Computed values

crystal & symmetry & experimental value & functional & cell volume per atom [Å³ per atom] \\
\hline
ruthenium diboride (RuB$_2$) & Pmmn & volume = 8.97 Å³/atom (diffraction) & DFT-r2SCAN & 9.0 \\
AgCuCdSiSe4 & I-4 & - & r2SCAN+rVV10 & 23.6 \\